Calculated properties

Compound & Symmetry & Case & experimental value & Functional & Remark & Result \\
\hline
rhombohedral RbLi2InCl6 & R-3 & V_Cl^×, 30-atom cell, from the pure elements & - & DFT-LDA & doubtful: it includes the strain energy of another functional's geometry & defect formation energy 3.37 eV \\
KNa2 & P63/mmc & (10-10) surface, 19.0 Å film & - & SOGGA & - & computed band gap 0.00 eV \\
Al4Hf2NbC6 & R-3m & Zr substituting for Hf, 1 in 8 & - & r2SCAN meta-GGA & - & energy of substitution 0.11 eV \\
PdAgSn$_{4}$ intermetallic & P4/mmm & germanium atom occupying a tin lattice site, on 1 of 16 sublattice sites & - & HSE06 hybrid DFT & - & energy of substitution 0.44 eV \\
platinum aluminum germanide Pt$_{7}$AlGe$_{2}$ & I4/mmm & (100)-oriented surface, slab thickness = 4.0 Å & - & DFT (PBEsol) & - & workfunction 5.11 eV \\
coesite (silica) & C2/c & rhenium atom occupying a silicon lattice site (site 2 of 2), on 1 of 8 sublattice sites & SiO2 (P3221): optical gap 8.5 eV (the onset of absorption, not the exciton's peak, at 80 K, by optical absorption, on a single crystal) & M08-HX & doubtful & computed largest energy gap near the Fermi level 5.704 eV \\
BaCuGa$_{2}$ intermetallic & Cmcm & (001)-oriented surface, slab thickness = 3.5 Å & - & HSE06 hybrid DFT & doubtful: it includes the strain energy of another functional's geometry & E$_{surf}$ 0.94 J/m^2 \\
silver indium telluride (AgInTe$_{2}$) & I-42d & scandium atom occupying an indium lattice site, on 1 of 8 sublattice sites & - & DFT (PBEsol) & - & energy of substitution -1.43 eV \\
CaZnAsCl & R-3m & sheet, 2 ML & - & HSE06+D3 & - & ⟨d$_{NN}$⟩ 2.630 Å \\
ZrSn$_{4}$S$_{6}$Se$_{4}$ & P3m1 & nitrogen atom occupying a sulfur lattice site (site 4 of 6), on 1 of 18 sublattice sites & - & N12 & doubtful: it includes the strain energy of another functional's geometry & energy of substitution 2.88 eV \\
calcium tin sulfide CaSn$_{2}$S$_{3}$ & I4/mmm & (110)-oriented surface, slab thickness = 5.7 Å & - & rev-vdW-DF2 & doubtful: it includes the strain energy of another functional's geometry & E$_{surf}$ 0.32 J/m^2 \\
ordered ScSe$_{0.5}$S$_{0.5}$ & R3m & neutral scandium vacancy (site 2 of 2), supercell of 52 atoms & - & r2SCAN meta-GGA & - & average outward relaxation of the first-neighbor shell around the defect 0.033 Å; largest displacement magnitude among host-lattice atoms 0.108 Å \\